## GeFe2O4 (Fd-3m), -2% biaxial strain in the (111) plane
DFT (r2SCAN) results
DOS within ~0.4 eV of E_F: 0.318 states/eV per atom
near-E_F spin polarization: -98.75 %
highest spin magnetic moment among all atomic sites: 3.678 Bohr magnetons
strain energy E_s: 0.611 meV atom⁻¹
mean in-plane stress (negative in compression): -2.448 GPa
experiment: GeFe2O4 (Fd-3m): ordered moment 3 μB (for Fe, give or take 0.1, in a non-coplanar order with six propagation vectors, by neutron diffraction, on a single crystal)

## TiTa2W8 (C2/m)
PET-MAD-S 1.6 (machine-learned potential) results
remark: without LO-TO splitting
top zone-centre optical mode: 265 cm⁻¹

## Ta2SiC (P63/mmc)
DFT (LDA) results
DOS within ~0.2 eV of E_F: 0.323 states/eV per atom

## Cr4Zn2CP (P-3m1)
hybrid DFT (HSE06) results
remark: doubtful: it relaxed to a cell whose proportions differ from the given one's by over 8%
calculated band gap: 0.00 eV

## Cl (Pbca), at 8 GPa
r2SCAN-L results
m_e*: 0.96 mₑ

## C14H10Br2 (P21/c)
HSE06+D3 results
calculated band gap: 4.60 eV

## AgInS2 (Pna21)
RS-DDH results
optical absorption threshold at 10 per micron: 2.935 eV
refractive index at 193 nm: 2.465
k (193 nm): 1.522
experiment: AgInS2 (chalcopyrite, I-42d): refractive index 2.5

## C12H10CuN12 (P-1), -1.5% biaxial strain parallel to (001)
HSE06+D3(BJ) results
magnetic moment per atom: 0.03 μB/atom

## Ag2Te2O7 (Imma), -1.5% biaxial strain parallel to (001)
DFT (r2SCAN) results
longest Ag–neighbour distance in the first coordination sphere: 2.862 angstrom
strain perpendicular to the (001) plane: 2.046 %

## Fe2Ir4Au3 (C2/m)
PET-OMat-S (machine-learned potential) results
bulk modulus K: 80 GPa

## C4H8N2O4 (C2/m), +3.6% shear, axes [100] and [010]
r2SCAN+D3(BJ) results
strain energy E_s: 0.414 meV atom⁻¹
shear stress: 0.391 GPa

## In3Al2B3P8 (P222), +2% biaxial strain in (010), no Poisson relaxation
hybrid DFT (HSE06) results
calculated band gap: 1.27 eV

## Co2AlPb2 (P-3m1)
hybrid DFT (HSE06) results
lowest zone-center optical phonon frequency (negative if imaginary): 65.45 cm⁻¹

## MnP-type ZrTe (Pnma), at 1 GPa
hybrid DFT (HSE06) results
calculated band gap: 0.00 eV

## NdPd2Sn2 (I4/mmm), -1% uniaxial deformation along [100]
MACE-MPA-0 (machine-learned potential) results
strain energy E_s: 0.244 meV atom⁻¹
uniaxial normal stress (compression negative): -0.314 GPa

## Cs5AgO2Te (P4/mmm)
DFT (LDA) results
calculated band gap: 1.03 eV

## MnGaSi (Pnma)
MACE-MPA-0 (machine-learned potential) results
remark: without LO-TO splitting
top zone-centre optical mode: 346 cm⁻¹

## ordered Ga0.5Al0.375In0.125As0.75P0.25 (Cm)
hybrid DFT (HSE06) results
volume per atom: 22.8 Å³ per atom

## Ba2TlNbO6 (R-3)
MACE-MPA-0 (machine-learned potential) results
remark: without LO-TO splitting
top zone-centre optical mode: 688 cm⁻¹

## SbP3 (R3)
HSEsol results
calculated min. direct gap: 1.410 eV
median energy of optical transitions: 2.941 eV

## CuPt2AgAl4 (Pmmm)
hybrid DFT (HSE06) results
formation enthalpy: -0.62 eV per atom

## SrPd6Bi (Cmmm)
DFT (PBEsol) results
formation enthalpy: -0.31 eV per atom

## Fe2Ni9As (P4/mmm)
DFT (r2SCAN) results
magnetic moment per atom: 0.98 μB/atom

## Cs3SF (Pm-3m)
G0W0+BSE results
optical reflectance for 589 nm light: 11.30 %
refractive index at 589 nm: 2.013

## CaMg (Pnma)
hybrid DFT (HSE06) results
volume per atom: 32.2 Å³ per atom

## MgCdSc3Ag (I4/mmm), +2% biaxial strain parallel to (110)
DFT (r2SCAN) results
volume per atom: 21.9 Å³ per atom

## ordered Hf0.5Zr0.5N (R-3m)
PET-MAD-S 1.6 (machine-learned potential) results
formation enthalpy: -1.95 eV per atom

## Mg2SnHg2Se5 (R3m)
SCAN results
DOS within ~0.2 eV of E_F: 0.153 states/eV per atom

## Mg2Cu (Fm-3m)
DFT (LDA) results
bulk modulus K: 47 GPa

## Pt4GeTe5 (R-3m), +1.2% biaxial strain parallel to (11-20)
DFT (r2SCAN) results
volume per atom: 22.3 Å³ per atom

## Nb2Zr2Se7Te (Pm)
r2SCAN+D3(BJ) results
mean Nb-site bond distance (CN = 6): 2.650 angstrom

## CuGa4AlTe8 (P-42m), -3% uniaxial deformation along [001]
TASK results
calculated band gap: 0.92 eV